Computed values

Task: estimate the DFT-PBE result for InGaN2 [Cm] (ε_[010] = +0.5%, uniaxial).
Answer: electron effective mass 0.05 m₀

Q: What does PBE+U give for GdFe6Tl6 [Immm]?
A: The net magnetization is 0.5 μB per atom.

Q: What does DFT-PBEsol give for Mg3ZnO4 [Pmmm] (ε_[100] = -2%, uniaxial)?
A: The softest optical mode frequency at q = 0 (negative if unstable) is 159.2 cm-1 and the ε_∞ (isotropic average) is 3.606.

Q: What does DFT-PBE give for ZrVN2 [Pmmm] (+1.12% shear strain between [001] and [010])?
A: The mean NN distance is 2.205 Å, the d_min(Zr–first shell) is 2.205 Å and the distance from Zr to its farthest first-shell neighbor is 2.222 Å.

Q: What does HSE06@PBE give for a 2D slab of GeSb2Se2Te2 (remark: doubtful)?
A: The ionization potential (IP) is 6.2 eV.

Task: estimate the rev-vdW-DF2 result for H2SO3 [P1] (remark: doubtful).
Answer: directionally averaged hole effective mass (harmonic mean) 3.495 m₀

Q: What does DFT-PBEsol give for YIn4N5 [I4/m] (ε_biax = -0.75% in the (001) plane)?
A: The electron effective mass is 0.12 m₀.

Q: What does DFT-PBE give for NaZnAs [P4/nmm] (ε_biax = +2.25% in the (001) plane)?
A: The calculated band gap is 0.3 eV.

Q: What does DFT-PBE give for C15 NbCo2 [Fd-3m] (remark: doubtful)?
A: The net magnetization is 0.0 μB per atom.

Q: What does DFT-PBEsol give for FeMg2TaO6 [Fm-3m]?
A: The net magnetization is 0.1 μB per atom.

Q: What does rev-vdW-DF2 give for Ge2VSbTe5 [P3m1]?
A: The D(E) averaged from about 0.2 eV below to about 0.2 eV above E_F is 0.445 states/eV per atom, the spin polarisation in the vicinity of the Fermi level is 90.54 % and the highest spin magnetic moment among all atomic sites is 2.106 μB.

Q: What does DFT-PBEsol give for NiCoPt2 [Cmmm] (ε_biax = +2% in the (010) plane)?
A: The a-axis length is 5.451 Å, the cell parameter along the b axis is 7.053 Å, the unit cell dimension c is 2.724 Å, the volumetric mass density is 16.10 g cm⁻³, the mean NN distance is 2.612 Å and the d_min(Ni–first shell) is 2.612 Å.

Q: What does MACE-MPA-0 (machine-learned potential) give for WNbCo6 [P-6m2]?
A: The softest optical mode frequency at q = 0 (negative if unstable) is 107.1 cm-1.

Task: estimate the DFT-PBEsol result for Hf2SnSiO8 [P-1] (ε_biax = +1% in the (010) plane).
Answer: elastic strain energy 2.378 meV/atom and ⟨σ_∥⟩ (tension positive) 3.681 GPa

Task: estimate the DFT-HSE06 result for SrPbPBr [Pmm2] (lattice parameters set to BaPbPBr values).
Answer: calculated direct gap E_g,dir 1.696 eV

Task: estimate the DFT (LDA) result for MnFePtNi [Cmmm] (at a pressure of 3 GPa).
Answer: cell volume per atom 11 Å^3/atom

Task: estimate the PET-OMat-S (machine-learned potential) result for AuCuSn2 [Pmma].
Answer: arithmetic mean of the Voigt and Reuss shear moduli 22.18 GPa and E_Hill 60.32 GPa

Task: estimate the HSE06@PBE result for chalcopyrite InGaP2 [I-42d] (ε_biax = +1.5% in the (001) plane).
Answer: calculated direct gap E_g,dir 1.729 eV
Measurements on unstrained Ga0.5In0.5P (alloy, F-43m) find a band gap of 1.85 eV (direct).

Q: What does DFT-r2SCAN give for corundum V2O3 (ε_biax = -2% in the (10-10) plane) (remark: doubtful: the cells may be in different spin or electronic states, so their differences needn't come from the stated change)?
A: The D(E) averaged from about 0.2 eV below to about 0.2 eV above E_F is 0.467 states/eV per atom, the spin polarisation in the vicinity of the Fermi level is 29.85 % and the highest spin magnetic moment among all atomic sites is 1.228 μB.
Measurements on unstrained V2O3 (R-3c) find an ordered moment of 1.2 μB (for V).

Q: What does DFT-PBE give for LuBiTi2O6 [P4/mmm] (remark: doubtful: it includes the strain energy of another functional's geometry)?
A: The formation energy per atom is -2.5 eV/atom.

Q: What does DFT-r2SCAN give for AlZr [P-6m2]?
A: The D(E) averaged from about 0.2 eV below to about 0.2 eV above E_F is 1.095 states/eV per atom.

Q: What does DFT-r2SCAN give for ZrMoCN [P3m1] (ε_[0001] = -3%, uniaxial)?
A: The mean transverse strain ε_trans is 1.585 %.

Task: estimate the DFT-PBE result for PrCr9Cd2 [R-3m].
Answer: a-axis length 5.080 Å and unit cell dimension c 23.97 Å

Q: What does GFN1-xTB (tight binding) give for alpha-Sn [Fd-3m] (+1.6% axial strain along [001] at fixed cross-section)?
A: The elastic strain energy is 2.118 meV/atom and the uniaxial stress (tension positive) is 1.191 GPa.

Q: What does optB88-vdW give for CdS [P-6m2]?
A: The cell volume per atom is 21 Å^3/atom.
Measurements on CdS (F-43m) find a volume of 24.81 Å³/atom (diffraction).

Task: estimate the MACE-MPA-0 (machine-learned potential) result for Mn3PtO [P-4m2] (-0.8% uniaxial strain along [110]) (remark: doubtful).
Answer: elastic strain energy 0.186 meV/atom and uniaxial stress (tension positive) -0.481 GPa

Task: estimate the DFT (LDA) result for Mo2O3S3 [C2/m] (at a pressure of 7.5 GPa).
Answer: D(E) averaged from about 0.2 eV below to about 0.2 eV above E_F 0.335 states/eV per atom

Task: estimate the DFT-r2SCAN result for Hf2Ti5IrSi8 [Pm] ((010)-plane biaxial strain: +3.6%, cell clamped out of plane).
Answer: D(E) averaged from about 0.4 eV below to about 0.4 eV above E_F 0.485 states/eV per atom, elastic strain energy 40.10 meV/atom and ⟨σ_∥⟩ (tension positive) 10.82 GPa

Q: What does vdW-DF-cx give for Pt6InSb [P4/mmm]?
A: The D(E) averaged from about 0.2 eV below to about 0.2 eV above E_F is 0.372 states/eV per atom.

Q: What does DFT-r2SCAN give for defect chalcopyrite HgGa2Se4 ((110)-plane biaxial strain: -3%, cell clamped out of plane)?
A: The mean NN distance is 2.432 Å, the d_min(Ga–first shell) is 2.391 Å and the distance from Ga to its farthest first-shell neighbor is 2.409 Å.

Task: estimate the HSEsol result for Sr2ScMnO5F [Pmmm] (remark: not the ground state).
Answer: highest spin magnetic moment among all atomic sites 2.580 μB

Task: estimate the DFT-PBEsol result for LiO3Cl [Pnma].
Answer: softest optical mode frequency at q = 0 (negative if unstable) 50.18 cm-1, ε_∞ (isotropic average) 2.668 and n_∞ (orientational average) 1.633
Experimentally, LiO3Cl (cubic) has a refractive index of 1.64 (at 589 nm).